Hg$_7$S$_6$Se [R3m, #160] / PBEsol (remark: without LO-TO splitting) / top zone-centre optical mode: 282 cm⁻¹
Hf2CrN [R-3m] / r2SCAN (remark: without LO-TO splitting) / top zone-centre optical mode: 507 cm⁻¹
Bi2SO6 [C2/c] / MACE-MPA-0+D3(BJ) (machine-learned potential) (remark: without LO-TO splitting) / top zone-centre optical mode: 1063 cm⁻¹
CuAg2SnTe4 [I-42m] / r2SCAN (remark: without LO-TO splitting) / top zone-centre optical mode: 175 cm⁻¹
Zn$_2$Sn$_2$As$_3$Sb [C2, #5], (001) plane strained biaxially by -1.6% / SG4 (remark: without LO-TO splitting) / top zone-centre optical mode: 243 cm⁻¹
Mg6La4CdAg [Fmm2] / r2SCAN (remark: without LO-TO splitting) / top zone-centre optical mode: 249 cm⁻¹
CSe [Pnma] / rVV10 (remark: without LO-TO splitting) / top zone-centre optical mode: 990 cm⁻¹
TiCuGaAl [Pmmm, #47], in the HfCuGaAl lattice / PET-MAD-S 1.6 (machine-learned potential) (remark: without LO-TO splitting) / top zone-centre optical mode: 307 cm⁻¹
Hf$_2$Ru [P4/mmm, #123] / SevenNet-l3i5 (machine-learned potential) (remark: without LO-TO splitting) / top zone-centre optical mode: 174 cm⁻¹
CaPtPb$_2$O$_6$ [Cmmm, #65], under 5 GPa / HSE06 (remark: without LO-TO splitting) / top zone-centre optical mode: 686 cm⁻¹
BaAu$_2$Ga$_2$ [I4/mmm, #139], +2.25% strain applied along the [001] axis / HSE12 (remark: without LO-TO splitting) / top zone-centre optical mode: 161 cm⁻¹
Al$_5$PAs$_3$Sb [R3m, #160] / PET-OMat-S+D3(BJ) (machine-learned potential) (remark: without LO-TO splitting) / top zone-centre optical mode: 440 cm⁻¹
NaAu$_2$AlF$_6$ [R$\bar{3}$, #148] / PBEsol (remark: without LO-TO splitting) / top zone-centre optical mode: 534 cm⁻¹
ScI3 [R-3], -3% biaxial strain in the (0001) plane / LDA (remark: without LO-TO splitting) / top zone-centre optical mode: 276 cm⁻¹
NaAl$_2$BiO$_6$ [R3, #146], in the NaTi$_2$BiO$_6$ lattice / r2SCAN (remark: without LO-TO splitting) / top zone-centre optical mode: 636 cm⁻¹
Ti$_4$Al$_3$ [P6/mmm, #191] / LDA (remark: without LO-TO splitting) / top zone-centre optical mode: 508 cm⁻¹
MgZn2Se3 [Pmn21] / PET-MAD-S 1.6 (machine-learned potential) (remark: without LO-TO splitting) / top zone-centre optical mode: 316 cm⁻¹
BeTe [P-3m1] / r2SCAN+D3(BJ) (remark: without LO-TO splitting) / top zone-centre optical mode: 479 cm⁻¹ [measured: BeTe (F-43m): highest zone-centre phonon 461 cm⁻¹ (film, Raman scattering)]
Mg$_2$ZnO$_3$ [I4/mmm, #139] / PBEsol (remark: without LO-TO splitting) / top zone-centre optical mode: 558 cm⁻¹
RbLuS$_2$ [P6$_3$/mmc, #194], in the RbScS$_2$ lattice / SOGGA (remark: without LO-TO splitting) / top zone-centre optical mode: 314 cm⁻¹
tetradymite-type Sb2SeTe2 [R-3m] / MACE-MPA-0+D3(BJ) (machine-learned potential) (remark: without LO-TO splitting) / top zone-centre optical mode: 180 cm⁻¹ [measured: highest zone-centre phonon 168 cm⁻¹ (rhombohedral tetradymite-type, 300 K, polarised micro-Raman)]
SrZn$_2$Al$_2$ [I4/mmm, #139] / SevenNet-0 (machine-learned potential) (remark: without LO-TO splitting) / top zone-centre optical mode: 207 cm⁻¹
Heusler NbNi2Ga [Fm-3m] / N12 (remark: without LO-TO splitting) / top zone-centre optical mode: 204 cm⁻¹
LaSCl [Pnma] / PBEsol (remark: without LO-TO splitting) / top zone-centre optical mode: 269 cm⁻¹
NbAs [I41md] / PET-MAD-S 1.6 (machine-learned potential) (remark: without LO-TO splitting) / top zone-centre optical mode: 270 cm⁻¹ [measured: highest zone-centre phonon 268.2 cm⁻¹ (non-centrosymmetric body-centred tetragonal (NbAs type), single crystal, 300 K, polarized micro-Raman)]
InGeTe$_2$ [R$\bar{3}$m, #166], -1% strain applied along the [1$\bar{1}$00] axis / r2SCAN (remark: without LO-TO splitting) / top zone-centre optical mode: 146 cm⁻¹
In$_2$PdNi [P4/mmm, #123], [001], [100] shear strain component = +4.5% / PET-OMat-S (machine-learned potential) (remark: without LO-TO splitting) / top zone-centre optical mode: 188 cm⁻¹
CdGa2Te4 [R-3m], on the lattice of MgGa2Te4 / rVV10 (remark: without LO-TO splitting) / top zone-centre optical mode: 227 cm⁻¹ [measured: unstrained CdGa2Te4 (I-4): highest zone-centre phonon 234 cm⁻¹ (Raman scattering)]
PbO$_2$ (lead(IV) oxide) [C2/m, #12] / r2SCAN (remark: without LO-TO splitting) / top zone-centre optical mode: 636 cm⁻¹ [measured: PbO2 (P42/mnm): highest zone-centre phonon 653 cm⁻¹ (Raman)]
MoNbCN [P2$_1$/m, #11] / PBEsol (remark: without LO-TO splitting) / top zone-centre optical mode: 711 cm⁻¹
Heusler Co$_2$MnGa [Fm$\bar{3}$m, #225] / r2SCAN (remark: without LO-TO splitting) / top zone-centre optical mode: 276 cm⁻¹ [measured: Co2MnGa (Fm-3m): highest zone-centre phonon 260 cm⁻¹ (film, room-temperature infrared reflectance and transmittance)]
CuPtAg$_4$ [C2/m, #12] / HISS (remark: without LO-TO splitting) / top zone-centre optical mode: 189 cm⁻¹